crystal	symmetry	case	functional	remark	result	experimental value
C6H6BIO2	#2	under 1.5 GPa	HSE06+D3	-	first-shell B bond distance (max.) 1.363 angstrom; volumetric strain -10.67 %	-
Ti5Ni4Al	#123	-	MACE-MPA-0 (machine-learned potential)	-	softest optical mode frequency at q = 0 (negative if unstable) 55.71 cm⁻¹	-
LaMn2	#227	-	HISS	not the ground state; doubtful	K_0 41 GPa	-
AgAlO2	#194	-	TPSS	-	cell volume per atom 11.2 Å³ per atom	volume = 11.09 Å³/atom (diffraction)
Zr3PdNi3P4	#6	-	SOGGA	-	cell volume per atom 14.7 Å³ per atom	-
CaMnAu2	Fm-3m	-	r2SCAN+SOC	-	magnetic moment 1.14 Bohr magnetons per atom	-
Cs4Au2AsP	#38	-2.4% [100] uniaxial strain, lateral dimensions fixed	M06	-	calculated minimum direct band gap 2.134 eV	-
Ni2Mo2Si3Ge	P4mm	-	MACE-MPA-0 (machine-learned potential)	-	E_f -0.18 eV/atom	-
BaTa2S6	C2/m	+2% biaxial strain in the (100) plane, other dimensions held	HSE06	doubtful	hole effective mass (harmonic mean over directions) 0.650 m_0	-
NbSeS	#6	-	BEEF-vdW	-	density of states within about 0.4 eV of the Fermi energy 0.599 states/eV per atom	-
fluorite-type NpH2	-	biaxial ε_∥ = +1.6%, (001) plane	r²SCAN	not the ground state; doubtful: the cells may be in different spin or electronic states, so their differences needn't come from the stated change	E_strained − E_unstrained -1.434 meV per atom; mean in-plane stress σ_∥ (positive = tensile) 0.580 GPa	-
h-W2N3	-	-	r2SCAN+D3(BJ)	-	cell volume per atom 11.1 Å³ per atom	-
BaGa2GeO6	#146	R3 ordering, 33% unlike pairs	r²SCAN	-	cell volume per atom 14.3 Å³ per atom	-
CsTmS2	#166	biaxial ε_∥ = -1%, (0001) plane	r²SCAN	-	magnetic moment 0.50 Bohr magnetons per atom	-
BaCrO4	#88	uniaxial strain ε = -0.5% along [100]	LAK	-	calculated minimum direct band gap 2.877 eV	unstrained BaCrO4 (Pnma): band gap = 2.6 eV
Al4As3Sb	#115	-	PBEsol	-	softest optical mode frequency at q = 0 (negative if unstable) 62.14 cm⁻¹	-
MnRuGe	#194	lattice parameters set to MnCoGe values	HSE06	-	calculated bandgap 0.00 eV	-
Ir8Si	I4/mmm	-	r²SCAN	-	cell volume per atom 14.0 Å³ per atom	-
Cu2MnCl4	#82	-	PBEsol	-	hole effective mass (harmonic mean over directions) 1.263 m_0; largest local spin magnetic moment μ_spin 4.164 μB; G_VRH 4.95 GPa; isotropic Young's modulus in the Voigt–Reuss–Hill (VRH) scheme 14.13 GPa; single-crystal elastic constant C11 36.78 GPa; single-crystal elastic constant C12 31.89 GPa	-
Ti2Nb2Si3	R-3m	-	r²SCAN	-	E_f -0.31 eV/atom	-
MgNb3Ir2NiIn2	#38	-	PBEsol	-	E_f -0.25 eV/atom	-
Rb2TeSeS4	#1	uniaxial strain ε = -1.2% along [001]	r2SCAN+D3(BJ)-ATM	doubtful	hole effective mass (harmonic mean over directions) 1.487 m_0	-
K2SnHfSe4	#2	-	PET-OMat-S (machine-learned potential)	-	K_0 35 GPa	-
WTi2Ge3	#38	-	PBEsol	-	E_f -0.26 eV/atom	-